Q: What does GGA-PBE give for a nanosheet of W₂MoS₆ in Cm, No. 8 (1 layer)?
A: The calculated band-gap energy is 1.8 eV.

Task: estimate the WC result for Ca4InBi in P4mm.
Answer: calculated band-gap energy 0.0 eV

Q: What does TPSS give for WIrO₄ in P2₁/c, No. 14?
A: The calculated band-gap energy is 0.0 eV.

Task: estimate the GGA-PBEsol result for the HfTa₂Nb₂C₅ (0 1 0) surface in Imm2, No. 44 (6.7 Å film).
Answer: calculated band-gap energy 0.0 eV

Task: estimate the r²SCAN result for Rh₂Cu₃Al₅ in Cm, No. 8.
Answer: calculated band-gap energy 0.0 eV

Q: What does GGA-PBEsol give for the Ca₂GaSb (0 1 0) surface in Amm2, No. 38 (4.6 Å film)?
A: The calculated band-gap energy is 0.0 eV.

Task: estimate the LDA result for the β-GaAlO₃ (0 0 1) surface (11.0 Å film).
Answer: calculated band-gap energy 1.6 eV
In the lab, GaAlO3 (alloy, R-3c) shows a band gap of 6.45 eV (film, XPS energy-loss onset).

Q: What does GGA-PBEsol give for the NbCoPb (1 1 0) surface in F4̄3m, No. 216 (6.3 Å film)?
A: The calculated band-gap energy is 0.0 eV.

Task: estimate the rSCAN result for Al2PAs in R3m.
Answer: calculated band-gap energy 1.7 eV

Task: estimate the HSE06@PBE result for SnSi₃C₄ in P3m1, No. 156.
Answer: calculated band-gap energy 2.0 eV

Q: What does PBEsol+D3(BJ) give for cubic lithium iodide?
A: The calculated band-gap energy is 4.3 eV.
Measurements on it find a band gap of 5.9 eV.

Q: What does HSEsol give for the (001) surface of epsilon-FeSi in P213 (4.5 Å film) (remark: doubtful)?
A: The calculated band-gap energy is 0.8 eV.
In the lab, bulk FeSi (B20 (ε), P213) shows a band gap of 0.05 eV.

Q: What does GGA-PBEsol give for the (11-20) surface of Al2CO in P-6m2 (8.7 Å film)?
A: The calculated band-gap energy is 2.2 eV.

Q: What does HSE give for HfTi₂SiO₈ in C222, No. 21?
A: The calculated band-gap energy is 3.8 eV.

Q: What does r²SCAN give for the (110) surface of CsCl-type IrGa in Pm-3m (10.8 Å film)?
A: The calculated band-gap energy is 0.0 eV.

Q: What does PBE+D3(BJ) give for the Cu₃Al₂ (0 0 1) surface in C2/m, No. 12 (12.7 Å film)?
A: The calculated band-gap energy is 0.0 eV.
In the lab, bulk Cu3Al2 (δ) shows a band gap of 0 eV (metallic, no gap).

Task: estimate the GGA-PBEsol result for the (001) surface of TaNO in C2/m (12.8 Å film).
Answer: calculated band-gap energy 1.6 eV
As measured, bulk TaNO (C2/m) has a band gap of 2.03 eV (powder, optical).

Q: What does LAK give for Li₄Cd₂SnPd in P4/mmm, No. 123?
A: The calculated band-gap energy is 0.0 eV.

Q: What does WC give for zinc-blende cadmium monosulfide in F4̄3m, No. 216?
A: The calculated band-gap energy is 1.0 eV.
Measurements on it find a band gap of 2.5 eV (β, zincblende).

Task: estimate the mBJ result for Pb₃Zr₂TiO₉ in P3m1, No. 156.
Answer: calculated band-gap energy 3.4 eV

Q: What does LDA give for the (0001) surface of La3Sc in P63/mmc (11.3 Å film)?
A: The calculated band-gap energy is 0.0 eV.

Q: What does LDA give for KTiSn₂O₆ in Amm2, No. 38?
A: The calculated band-gap energy is 0.0 eV.

Q: What does GGA-PBEsol give for scheelite lanthanum orthoniobate?
A: The calculated band-gap energy is 4.1 eV.
In experiments on LaNbO4 (C2/c), the optical gap is 4.35 eV (from a fit that allows for excitons, at an unstated temperature, by diffuse reflectance, on a powder).

Task: estimate the GGA-PBEsol result for Al₄N₃P in P3m1, No. 156.
Answer: calculated band-gap energy 0.0 eV

Task: estimate the HSE06@PBE result for the rutile hafnium(IV) oxide (0 0 1) surface (6.4 Å film).
Answer: calculated band-gap energy 5.8 eV
Measurements on bulk HfO2 (phase not stated) find a band gap of 5.78 eV.

Q: What does r2SCAN+D3(BJ) give for a nanosheet of MoReS₄ in Pm, No. 6 (1 layer)?
A: The calculated band-gap energy is 0.0 eV.

Task: estimate the HSE result for the delafossite LaCuO₂ (112̄0) surface (3.9 Å film).
Answer: calculated band-gap energy 3.7 eV

Task: estimate the GGA-PBEsol result for a (100) film of Tl2PbSnTe4 (about 7 Å thick ({0001} on the underlying hexagonal axes), with Cs for the outermost Tl).
Answer: calculated band-gap energy 0.0 eV

Task: estimate the GGA-PBEsol result for a sheet of GeBi2Te4 in R-3m (1 layer).
Answer: calculated band-gap energy 0.9 eV
As measured, bulk GeBi2Te4 (R-3m) has a band gap of 0.2 eV.

Task: estimate the PBE+D3(BJ) result for a nanosheet of Sb₂SeTe₂ in R3m, No. 160 (3 layers) (remark: doubtful: the gap is so narrow that the bands may be crossed or inverted).
Answer: calculated band-gap energy 0.1 eV
In the lab, bulk Sb2SeTe2 (alloy, R-3m) shows a band gap of 0.42 eV (98 K, FTIR).

Task: estimate the optB88-vdW result for WMoSe₄ in C2/m, No. 12.
Answer: calculated band-gap energy 0.8 eV
Measurements on Mo0.5W0.5Se2 (monolayer, P63/mmc) find an optical gap of 1.65 eV (monolayer, 12 K, photoluminescence).

Q: What does HSE06@PBE give for AlBN₂ in P3m1, No. 156?
A: The calculated band-gap energy is 5.5 eV.